When ordered Hg0.5Zn0.5S0.5Se0.5 (#160) ((0001) plane strained biaxially by +3%) is calculated with PBEsol (remark: without LO-TO splitting), the highest-frequency Γ mode without LO–TO splitting is 260 cm^-1.
We ran PBEsol on O6Pb2ScTa (#123) and found that its calculated E_g (direct) is 1.971 eV.
We ran HSE06 on TaRh3B (Pm-3m) and found that its electronic DOS in a window of about ±0.2 eV centered on the Fermi energy is 0.902 states/eV per atom.
We ran mBEEF on ordered HfCuSn0.5Si0.5As (#115) and found that its electronic DOS in a window of about ±0.2 eV centered on the Fermi energy is 0.142 states/eV per atom.
We ran GLLB-SC on SrBiF5 (Immm) and found that its harmonic average of the effective mass of holes over crystal directions is 0.838 m₀.
We ran LDA on Sr2CrSbO6 (C2/m) (spins up-up-down) and found that its maximum site-projected spin moment is 2.594 Bohr magnetons and its total energy with respect to the solution started from parallel spins is 27.02 meV per Cr atom. When Sr2CrSbO6 (P-1) is measured, the ordered moment is 2.368 μB (for Cr, 2 K, neutron powder diffraction).
When ordered Cd0.4Hg0.6S0.4Te0.6 (#44) (P = 6 GPa) is calculated with GAM, the electronic DOS in a window of about ±0.2 eV centered on the Fermi energy is 0.358 states/eV per atom.
When HfNb2Ni4Si8Ta (#107) (ferromagnetic (110) planes stacked antiferromagnetically) is calculated with PBEsol, the atomic volume is 13.7 Å³ per atom.
When CaHfN2 (R-3m) (R-3m order) is calculated with PET-OMat-S (machine-learned potential), the atomic volume is 13.1 Å³ per atom.
We ran r2SCAN0 on AgGaSe2 (#115) and found that its calculated E_g (direct) is 1.925 eV. Experimentally, AgGaSe2 (chalcopyrite, I-42d) has a band gap of 1.83 eV (300 K).
We ran r2SCAN-L on BaMnOsO6 (P312) (-3% biaxial strain in the (0001) plane) and found that its maximum site-projected spin moment is 2.681 Bohr magnetons.
When CoIr3 (#139) is calculated with HISS, the magnetic moment per atom is 0.71 μB per atom.